{"formula": "Ba2ZnSi", "sg": "Amm2", "xc": "SevenNet-0 (machine-learned potential)", "lowest Γ-point phonon frequency excluding acoustic modes (imaginary reported as negative) [cm⁻¹]": 43.44}
{"formula": "KTlH2I4", "sg": "I422", "xc": "vdW-DF2", "calculated direct band gap [eV]": 3.146}
{"formula": "CrS", "sg": "P6_3/mmc", "xc": "PBEsol", "remark": "not the ground state; without LO-TO splitting", "highest Γ-point phonon frequency [cm⁻¹]": 326}
{"formula": "HgZn4S2Se3", "sg": "R3m", "xc": "HSE06", "remark": "without LO-TO splitting", "highest Γ-point phonon frequency [cm⁻¹]": 327}
{"formula": "Mg2Cd2Se3S", "sg": "P1", "xc": "r²SCAN", "enthalpy of formation [eV/atom]": -1.09}
{"formula": "Sc2InAl3Sb6", "sg": "Pm", "xc": "PBEsol", "enthalpy of formation [eV/atom]": -0.25}
{"formula": "MnCuAl", "sg": "P4/nmm", "xc": "PBEsol", "bulk modulus B0 [GPa]": 178}
{"formula": "LiTaRuPb", "sg": "F-43m", "xc": "MS2", "atomic volume [Å^3/atom]": 15.9}
{"formula": "TiV2C2", "sg": "R-3m", "xc": "PET-OMAD-S (machine-learned potential)", "lowest Γ-point phonon frequency excluding acoustic modes (imaginary reported as negative) [cm⁻¹]": 162.5}
{"formula": "Li2HgSiSe4", "sg": "I-42m", "xc": "PBEsol", "lowest Γ-point phonon frequency excluding acoustic modes (imaginary reported as negative) [cm⁻¹]": 39.08, "average ε∞": 6.960, "Tr(κL)/3 at 300 K [W/m·K]": 2.038, "κ_lat ⊥ c at 300 K [W/m·K]": 2.250, "average κL at 300 K (isotopically pure) [W/m·K]": 2.065, "directionally averaged long-wavelength refractive index": 2.638}
{"formula": "BiSbTe2I2", "sg": "Pm", "xc": "rVV10", "frequency of the highest optical mode at Γ in the computed cell [cm⁻¹]": 157.3, "formation energy referenced to the P3m1 phases of BiTeI and SbTeI [meV per atom]": -0.476}
{"formula": "B2NP", "sg": "P-4m2", "case": "biaxially strained by +0.8% in the (001) plane", "xc": "PET-OMat-S (machine-learned potential)", "Tr(κL)/3 at 300 K [W/m·K]": 73.30, "κ_lat ⊥ c at 300 K [W/m·K]": 76.27, "κph ∥ c at 300 K [W/m·K]": 67.36, "average κL at 300 K (isotopically pure) [W/m·K]": 76.76}
{"formula": "NaBiSeTe", "sg": "R3m", "xc": "mBEEF", "calculated direct band gap [eV]": 1.691}
{"formula": "Cd2Hg2ZnTe5", "sg": "Cm", "xc": "rev-vdW-DF2", "remark": "doubtful: it includes the strain energy of another functional's geometry", "enthalpy of formation [eV/atom]": -0.26}
{"formula": "Li2ThGeSe4", "sg": "P2/m", "xc": "LDA", "atomic volume [Å^3/atom]": 22.1}
{"formula": "PdCdF6", "sg": "R-3", "xc": "PET-OMAD-S (machine-learned potential)", "atomic volume [Å^3/atom]": 13.7, "experiment": "volume 13.40 Å³/atom (diffraction)"}
{"formula": "Al4N3P", "sg": "P3m1", "xc": "r2SCAN-L", "enthalpy of formation [eV/atom]": -1.12}
{"formula": "Y2Rh3Zn", "sg": "R-3m", "xc": "r2SCAN+SOC", "near-Fermi-level density of states (DOS, window half-width ≈ 0.2 eV) [states/eV per atom]": 0.562}
{"formula": "CdZn2S3", "sg": "Cc", "xc": "r2SCAN+D3(BJ)-ATM", "average ε∞": 5.482, "directionally averaged long-wavelength refractive index": 2.341}
{"formula": "alpha-CdP2", "case": "biaxially strained by +2.4% in the (001) plane", "xc": "PBEsol", "energy relative to the unstrained structure [meV per atom]": 8.092, "avg. in-plane stress (+ = tension) [GPa]": 2.325}
{"formula": "Cd8S6SeTe", "sg": "R3m", "xc": "Stillinger-Weber (force field)", "single-crystal elastic constant C44 [GPa]": 33.04, "Poisson's ratio (Voigt–Reuss–Hill average)": 0.246, "aggregate compressional wave velocity VP [km s⁻¹]": 4.541, "aggregate shear-wave velocity VS [km s⁻¹]": 2.636, "θD from elastic constants [K]": 293.2}
{"formula": "Ga3SnCN3", "sg": "Pm", "xc": "HSE06", "calculated VBM–CBM gap [eV]": 1.77}
{"formula": "Sr2AlNbO6", "sg": "P4/mmm", "xc": "SCAN+rVV10", "harmonic average of the effective mass of holes over crystal directions [m_0]": 1.253}
{"formula": "Nb5Ni", "sg": "Cmmm", "case": "-1% biaxial strain in the (001) plane", "xc": "PBEsol", "near-Fermi-level density of states (DOS, window half-width ≈ 0.2 eV) [states/eV per atom]": 0.968, "energy relative to the unstrained structure [meV per atom]": 2.871, "avg. in-plane stress (+ = tension) [GPa]": -2.750}